Cs2CrUO6(IO3)2 (P21/c): theory against experiment

Volume: expt.: 18.48 Å³/atom (193 K, diffraction) | calculated: DFT-r2SCAN 18.94 Å³/atom